First-principles data

| Crystal | Symmetry | Case | Theory | Remark | Result | experimental value |
|---|---|---|---|---|---|---|
| ordered Cd$_{0.2}$Zn$_{0.8}$Se | I$\bar{4}$m2 | - | PBE | - | calculated bandgap energy 1.3 eV | Cd0.2Zn0.8Se (alloy, zincblende, F-43m): band gap 2.37 eV (film, 300 K, spectroscopic ellipsometry) |
| (0 0 1) rock-salt silver(I) chloride surface | Fm$\bar{3}$m | t$_{film}$ = 16.8 Å | LDA | - | valence band maximum below the vacuum level 5.9 eV | AgCl (Fm-3m): ionisation energy 6 eV (photoemission threshold) |
| Ti$_{2}$PtNiSi$_{2}$ | Pmn2$_{1}$ | - | PBEsol | - | electronic density of states near the Fermi level (within about 0.4 eV) 0.477 states/eV per atom | - |
| ordered Mg$_{0.5}$Hg$_{0.25}$Zn$_{0.25}$O | Amm2 | neutral magnesium vacancy, 32 atoms per supercell, pure elements as reference | r2SCAN+rVV10 | doubtful: it includes the strain energy of another functional's geometry | defect formation enthalpy ΔH$_{f}$ 8.2 eV | - |
| fcc copper | - | - | optB88-vdW | - | electronic density of states near the Fermi level (within about 0.4 eV) 0.319 states/eV per atom; direction-averaged ω$_{p}$ 9.242 eV; ρ × λ (directional average) 6.543 10⁻¹⁶ Ω m² | plasma energy 9.3 eV (optical constants) |
| (0 1 0) ordered NiGe$_{0.5}$Si$_{0.5}$ surface | P2$_{1}$/m | t$_{film}$ = 6.9 Å | PET-OMat-S (machine-learned potential) | - | γ$_{surf}$ 1.5 J/m^2 | - |
| (1 0 0) ordered CdS$_{0.5}$Se$_{0.5}$ surface | Pmn2$_{1}$ | t$_{film}$ = 8.3 Å | LDA | - | CBM depth below vacuum 4.5 eV | - |
| ordered In$_{0.75}$Al$_{0.25}$P | Pmm2 | neutral phosphorus vacancy (next to 4 In), 32 atoms/cell | PBE | doubtful: the moment doesn't fit the electron count, so bands are partly filled on this k-mesh | calculated width of the largest electronic gap close to E$_{F}$ 0.458 eV; calculated energy gap between occupied and unoccupied states 0.000 eV | In0.75Al0.25P (alloy, P63mc): band gap 2.05 eV (nanostructure, 300 K, cathodoluminescence) |